When TiAsCl [P3m1] (-0.5% biaxial strain in the (0001) plane) is calculated with PBE+D3(BJ), the calculated minimum direct band gap is 0.806 eV.
When monoclinic ordered Sc0.25In0.25Al0.5N [P2/m] (sheared by +1.2% between the [001] and [010] axes) is calculated with PBEsol, the calculated minimum direct band gap is 1.875 eV.
We ran TPSS on rhombohedral AlScO3 [R3] (-1.5% biaxial strain in (0001), no Poisson relaxation) and found that its calculated minimum direct band gap is 4.779 eV.
When monoclinic ordered In0.25Al0.75As [Cm] (uniaxially strained by -2% along [001]) is calculated with HSE06, the calculated minimum direct band gap is 2.102 eV.
When rhombohedral Mg3PbS4 [R3m] (external pressure of 2 GPa) is calculated with BLYP, the calculated minimum direct band gap is 1.747 eV.
We ran PBE0@PBE on cubic Ag4OS [P-43m] and found that its calculated minimum direct band gap is 2.639 eV.
When tetragonal ordered Mg0.5Zn0.5O [P4/mmm] ((001) biaxial strain, ε = +1.5%) is calculated with PBE0@PBE, the calculated minimum direct band gap is 5.073 eV. In experiments on Mg0.5Zn0.5O (alloy, P63mc), the band gap is 4.5 eV (film).
When high quartz (SiO2) ((11-20) biaxial strain, ε = -1.2%) is calculated with PBE0@PBE, the calculated minimum direct band gap is 8.477 eV. Experiment gives unstrained SiO2 (P42/mnm) an optical gap of 8.75 eV (single crystal, 290 K, optical absorption threshold).
We ran GW (G0W0 from PBE) on rhombohedral NbCsF6 [R-3] (-1.5% uniaxial deformation along [0001], cell otherwise fixed) and found that its calculated minimum direct band gap is 9.711 eV.
We ran PBEsol on tetragonal TiZrHfGeO8 [I-4] (uniaxially strained by -1.5% along [001]) and found that its calculated minimum direct band gap is 3.387 eV.
When ScTaN2F2 [P-4m2] (on the lattice of YTaN2F2) is calculated with PBEsol, the calculated minimum direct band gap is 2.371 eV.
When Mg4SnZnO6 [P2/m] (at 4 GPa) is calculated with HSE06@PBE, the calculated minimum direct band gap is 1.790 eV.